ThZn2 [No. 191], +2.4% shear strain between [1-100] and [11-20] by rev-vdW-DF2 (remark: doubtful) → mean Fermi velocity 3.288 10⁵ m/s
HgPBr [Cm], +0.75% biaxial strain in the (001) plane by LDA → density of states within about 0.2 eV of the Fermi level 0.138 states/eV per atom, energy relative to the unstrained cell 1.052 meV/atom, mean in-plane stress, positive in tension 1.013 GPa
TiAl [R-3m] by SevenNet-l3i5 (machine-learned potential) → volume 17 Å³/atom
ZrTa2Nb2N5 [No. 160] by PET-OMat-S (machine-learned potential) (remark: without LO-TO splitting) → top optical phonon 525 cm-1
MoCSi [No. 107] by PBEsol → volume 11 Å³/atom
C15 CaAl2 [No. 227] by PBEsol → density of states within about 0.2 eV of the Fermi level 0.475 states/eV per atom
Sc2ReO5 [No. 85] by MACE-MPA-0 (machine-learned potential) (remark: doubtful: the cell is unstable against strain in DFT) → bulk modulus 123 GPa
LaMnPb2 [No. 139] by PBEsol (remark: not the ground state) → density of states within about 0.2 eV of the Fermi level 0.781 states/eV per atom, spin polarisation near the Fermi level -18.76 %, largest spin moment on one atom 3.834 μB
trigonal Se [P3221], +1.6% uniaxial strain along [11-20], other dimensions held by PBEsol → calculated smallest direct gap 0.472 eV; vs expt.: unstrained Se (P3221): smallest direct gap = 1.95 eV (at an unstated temperature)
TaNbCN [Pmm2], -1.2% biaxial strain in the (010) plane by PBE → volume 11 Å³/atom
SnSc2Te4 [No. 119] by PET-OMAD-S (machine-learned potential) → volume 30 Å³/atom
V3PdCd8 [P4/mmm] by PBE (remark: not the ground state) → density of states within about 0.4 eV of the Fermi level 0.830 states/eV per atom, spin polarisation near the Fermi level 27.19 %, largest spin moment on one atom 2.564 μB
AgIn [No. 156], -0.8% uniaxial strain along [0001] by PET-OMat-S (machine-learned potential) → volume 22 Å³/atom
half-Heusler TiPtSn [No. 216] by rSCAN → volume 20 Å³/atom; vs expt.: volume = 19.48 Å³/atom (diffraction)
Cd2HgF6 [No. 164] by LDA → calculated smallest direct gap 1.668 eV
pyrite-type tin dioxide by PBE → lattice constant a 5.175 Å, density 7.223 g/cm³, mean distance to the nearest neighbour 2.113 Å; vs expt.: SnO2 (tetragonal, P42/mnm): density = 6.85 g/cm³ (298 K)